Ni2In-type MnCoGe, +2.4% biaxial strain in the (10-10) plane by PET-OMat-S (machine-learned potential) (remark: without LO-TO splitting) → ω_max(Γ) 283 cm^-1
BaP3 (space group C2/m), +2% biaxial strain in the (100) plane by r2SCAN50 → calculated VBM–CBM gap 3.22 eV
BAlAs2 (space group Pmm2) by hybrid DFT (HSE06) → lattice parameter a 3.661 Å, lattice parameter b 11.36 Å, cell length c 5.162 Å, theoretical density 4.355 g/cm3, average nearest-neighbour interatomic distance 2.191 Å, shortest As nearest-neighbour distance 2.098 Å
fluorine (space group Fmmm), at 1 GPa by RS-DDH → calculated VBM–CBM gap 10.57 eV
PdPbF6 (space group R-3) by hybrid DFT (HSE06) (remark: doubtful: it relaxed to a cell whose proportions differ from the given one's by over 8%) → calculated direct gap E_g,dir 3.533 eV
La3In2Ga (space group P-3m1) by MACE-MPA-0 (machine-learned potential) → Voigt–Reuss–Hill shear modulus 16.43 GPa, E_VRH 44.25 GPa, second-order elastic constant C11 77.89 GPa, second-order elastic constant C12 37.32 GPa, second-order elastic constant C13 27.67 GPa, second-order elastic constant C33 91.96 GPa
In3Al2P4Sb (space group R3m), +1.5% biaxial strain in the (0001) plane by optB86b-vdW → density of states within about 0.2 eV of the Fermi energy 0.032 states/eV per atom
NbVAu8 (space group Cmmm) by DFT-PBEsol → volume 16.6 Å3/atom
HfTiSi2S8 (space group I-4m2), -0.75% uniaxial strain along [100] by DFT (r2SCAN) → volume 20.0 Å3/atom
Ta3MoO6 (space group R3) by DFT-PBEsol → density of states within about 0.2 eV of the Fermi energy 0.553 states/eV per atom
Rb4Pd2Se3S (space group Cm) by r2SCAN+D3(BJ) (remark: doubtful) → hole eff. mass (directional harmonic avg.) 1.227 mₑ
K3RbBeAs2 (space group R3m) by PBEsol0 → calculated VBM–CBM gap 2.08 eV
potassium peroxide (space group P-6m2) by DFT (r2SCAN) → volume 18.3 Å3/atom; vs experiment: KO (Cmce): volume = 19.10 Å³/atom (diffraction)
ZrNbMo (space group Imma) by DFT (r2SCAN) → density of states within about 0.2 eV of the Fermi energy 1.014 states/eV per atom, intraband plasma frequency ω_p (isotropic average) 4.500 eV, ρ × λ (directional average) 10.98 10⁻¹⁶ Ω m²
Sc3MoSn2N2 (space group P3m1) by DFT-PBEsol → volume 15.8 Å3/atom
MgYCuZn (space group F-43m) by HISS → minimum optical phonon frequency ω_min at the Γ point (imaginary modes negative) 95.78 cm^-1
Li2PdF3Cl (space group Amm2) by DFT (r2SCAN) → formation energy per atom -2.05 eV per atom
AuCu4 (space group I4/mmm) by hybrid DFT (HSE06) → volume 13.2 Å3/atom
Rb2BeO2 (space group Ibam) by DFT-PBEsol → volume 16.9 Å3/atom
Sc2MoAl3 (space group R-3m) by DFT-PBEsol → density of states within about 0.2 eV of the Fermi energy 0.787 states/eV per atom, Voigt–Reuss–Hill shear modulus 68.99 GPa, E_VRH 171.6 GPa, second-order elastic constant C11 187.8 GPa, second-order elastic constant C12 60.56 GPa, second-order elastic constant C13 70.92 GPa
W2Mo2SeS7 (space group P1) by DFT (LDA) → average electron effective mass 0.68 mₑ
Cu2ZnSiS4 (space group Pmn21) by optB88-vdW (remark: doubtful: it includes the strain energy of another functional's geometry) → formation energy per atom -0.68 eV per atom
Pb3CdSnTe5 (space group R3m) by DFT-PBEsol → minimum optical phonon frequency ω_min at the Γ point (imaginary modes negative) 33.61 cm^-1
Ca4S3Se (space group P4/mmm), at 1.5 GPa by hybrid DFT (HSE06) → calculated VBM–CBM gap 3.17 eV
ScIr2AgB2 (space group Cmmm) by PET-OMat-S (machine-learned potential) (remark: without LO-TO splitting) → ω_max(Γ) 643 cm^-1
Al4PAs3 (space group P-4m2) by hybrid DFT (HSE06) → calculated direct gap E_g,dir 2.129 eV
YRh2NiB (space group P4/mmm), -1% uniaxial strain along [100] by DFT-PBEsol → minimum optical phonon frequency ω_min at the Γ point (imaginary modes negative) 94.05 cm^-1
VCoSi (space group F-43m), +2.4% biaxial strain in the (001) plane by DFT (LDA) (remark: without LO-TO splitting) → ω_max(Γ) 383 cm^-1
Cs2TiI2Br4 (space group I4/mmm) by DFT-PBEsol → K_0 11 GPa
Pt3PdSi2 (space group C222) by hybrid DFT (HSE06) → K_0 213 GPa
HgMgZn2SeTe3 (space group Pm) by DFT-PBEsol → formation energy per atom -0.46 eV per atom
In5AlP4Bi2 (space group P3m1) by WC (remark: doubtful: it includes the strain energy of another functional's geometry) → formation energy per atom -0.07 eV per atom